First-principles data

Task: estimate the PET-OMat-S (machine-learned potential) result for Nb<sub>6</sub>Cr in C2/m.
Answer: volume 17.4 Å3/atom

Q: What does HSE06 give for Ag<sub>2</sub>Mo<sub>2</sub>O<sub>7</sub> in P-1 (biaxial ε<sub>∥</sub> = -2%, (100) plane)?
A: The unit-cell edge length a is 6.109 Å, the b lattice parameter is 7.580 Å, the unit-cell parameter c is 7.542 Å, the density ρ is 5.573 g/cm^3, the mean NN distance is 1.859 Å and the shortest center-to-vertex distance in the O coordination polyhedron is 1.696 Å.
Measurements on Ag2Mo2O7 (P-1) find a = 6.091, b = 7.459, c = 7.667 Å (single crystal, 150 K, single-crystal XRD, on the paper's own axes).

Task: estimate the LDA result for D019 Fe3Ga in P63/mmc (+1% uniaxial strain along [0001]).
Answer: electronic DOS in a window of about ±0.2 eV centered on the Fermi energy 0.887 states/eV per atom, spin polarisation of the electronic states near the Fermi level 22.44 %, largest single-site spin moment (m<sub>max</sub>) 2.000 μ_B, elastic strain energy 1.088 meV atom⁻¹ and uniaxial normal stress (compression negative) 3.026 GPa
When unstrained Fe3Ga (Fm-3m) is measured, the ordered moment is 2.5 μB (for Fe).

Q: What does PBEsol give for VCu3 in P63/mmc?
A: The formation energy from the elements is 0.19 eV/atom.

Q: What does r2SCAN give for Ta16AlGa in C2/m?
A: The electronic DOS in a window of about ±0.4 eV centered on the Fermi energy is 0.915 states/eV per atom.

Q: What does B3PW91 give for C<sub>6</sub>H<sub>8</sub>N<sub>10</sub>O<sub>10</sub> in P-1 (ε<sub>biax</sub> = +1.6% in the (010) plane, all other strains zero)?
A: The calculated minimum direct band gap is 4.028 eV.

Q: What does r2SCAN give for FrLi<sub>3</sub>S<sub>2</sub> in P-3m1?
A: The effective mass of electrons is 0.41 mₑ.

Q: What does r2SCAN+rVV10 give for CH<sub>4</sub>N<sub>2</sub>S in P2<sub>1</sub>2<sub>1</sub>2 (P = 0.5 GPa)?
A: The calculated electronic band gap is 3.29 eV.

Task: estimate the rMS-RPBEl result for HfTa<sub>4</sub> in Fmmm.
Answer: electronic DOS in a window of about ±0.2 eV centered on the Fermi energy 1.459 states/eV per atom

Task: estimate the LDA result for LaCo2Ge2 in I4/mmm.
Answer: calculated electronic band gap 0.00 eV

Q: What does HSE06 give for SrAg4Ge3 in P4/mmm (on the lattice of SrZn4Ge3)?
A: The incompressibility is 93 GPa.

Q: What does PET-OMat-S (machine-learned potential) give for fluorite-type PtSn<sub>2</sub> (biaxial ε<sub>∥</sub> = +1.5%, (111) plane)?
A: The volume is 23.4 Å3/atom.
In the lab, unstrained PtSn2 (Fm-3m) shows a volume of 22.25 Å³/atom (diffraction).